YOCl (R-3m): theory against experiment

Lattice constant a
- calculated, r2SCAN+D3(BJ): 3.784 Å
- calculated, HSE06+D3: 3.778 Å
- expt.: 3.776 Å

Lattice constant c
- calculated, r2SCAN+D3(BJ): 27.92 Å
- calculated, HSE06+D3: 28.33 Å
- expt.: 27.95 Å (trigonal, YOF type, single crystal)